First-principles data

[DD-RSH-CAM] ordered Cd0.5Zn0.5S0.75Se0.25 (Fmm2, No. 42), neutral vacant sulfur site (site 2 of 2), 32-atom cell: calculated max. energy gap near E_F = 2.352 eV, calculated gap between the highest occupied and lowest unoccupied levels = 2.352 eV
[mTASK] CuAu-ordered CuInS2 (P-4m2, No. 115), platinum replacing indium, 1 in 8 (remark: doubtful: the moment doesn't fit the electron count, so bands are partly filled on this k-mesh): calculated max. energy gap near E_F = 0.381 eV, calculated gap between the highest occupied and lowest unoccupied levels = 0.000 eV; vs experiment: undoped CuInS2 (I-42d): band gap = 1.55 eV (bulk)
[PBEsol] Y2LuScO6 (P-6m2, No. 187): calculated max. energy gap near E_F = 3.068 eV, calculated gap between the highest occupied and lowest unoccupied levels = 3.068 eV
[r2SCAN] WCl3Br (C2/m, No. 12), iodine replacing chlorine (2-fold site), 2.78% I (remark: doubtful: the result may have an error that comes from the set-up or the analysis): calculated max. energy gap near E_F = 0.312 eV
[PBEsol] KH3Cu2S2O10 (C2/m), neutral Cu interstitial, 36-atom cell: calculated max. energy gap near E_F = 2.267 eV, calculated gap between the highest occupied and lowest unoccupied levels = 0.000 eV
[HSE06] CaCu2O4 (I4_1/a, No. 88), zinc replacing copper, 1 in 8: calculated max. energy gap near E_F = 1.352 eV, calculated gap between the highest occupied and lowest unoccupied levels = 1.352 eV, M_tot per cell = 1 μ_B, largest local spin magnetic moment μ_spin = 0.189 μ_B
[r²SCANh] beta-CuAlCl4: calculated max. energy gap near E_F = 4.124 eV, calculated gap between the highest occupied and lowest unoccupied levels = 4.124 eV; vs experiment: CuAlCl4 (P-42c): optical gap = 4.3 eV (powder, diffuse reflectance edge)
[HSE06] ordered In0.6Ga0.4N (R3m, No. 160), neutral nitrogen self-interstitial, 30-atom cell (remark: doubtful: the moment doesn't fit the electron count, so bands are partly filled on this k-mesh): calculated max. energy gap near E_F = 0.645 eV, calculated gap between the highest occupied and lowest unoccupied levels = 0.000 eV, M_tot per cell = 1.5 μ_B, largest local spin magnetic moment μ_spin = 0.509 μ_B
[PBE0] ordered Sc0.5In0.25Ga0.25N (R3m, No. 160), neutral antisite indium on the gallium sublattice, 32-atom cell: calculated max. energy gap near E_F = 2.771 eV, calculated gap between the highest occupied and lowest unoccupied levels = 2.771 eV
[MS0] melilite-type K2CoV2O7, fluorine replacing oxygen (next to 2 V), 1 in 14: calculated max. energy gap near E_F = 1.304 eV, calculated gap between the highest occupied and lowest unoccupied levels = 0.000 eV
[vdW-DF2] Cs3Ag2Cl3Br2 (Fmmm), I substituting for Cl (next to 6 Cs), 1 in 9: calculated max. energy gap near E_F = 1.719 eV, calculated gap between the highest occupied and lowest unoccupied levels = 1.719 eV
[WC] Cu2SiS3 (Cm, No. 8), chlorine replacing sulfur (next to 3 Cu and 1 Si), 1 in 18 (remark: doubtful): calculated max. energy gap near E_F = 0.562 eV; vs experiment: undoped Cu2SiS3 (Cc): band gap = 2.56 eV (powder)
[HSE06] ordered Sn0.375Si0.625 (Pm, No. 6): calculated max. energy gap near E_F = 0.772 eV, calculated gap between the highest occupied and lowest unoccupied levels = 0.772 eV
[HSE06] chalcopyrite ZnSiAs2, tin replacing silicon, 1 in 8: calculated max. energy gap near E_F = 1.792 eV, calculated gap between the highest occupied and lowest unoccupied levels = 1.792 eV; vs experiment: undoped ZnSiAs2 (chalcopyrite, I-42d): band gap = 1.74 eV (300 K)
[evGW0@r²SCAN] CdZn5Se4Te2 (Cm, No. 8): calculated max. energy gap near E_F = 1.752 eV, calculated gap between the highest occupied and lowest unoccupied levels = 1.752 eV
[HSE06] SnGe3O8 (C2/m), neutral O interstitial, 36-atom cell: calculated max. energy gap near E_F = 3.605 eV, calculated gap between the highest occupied and lowest unoccupied levels = 3.605 eV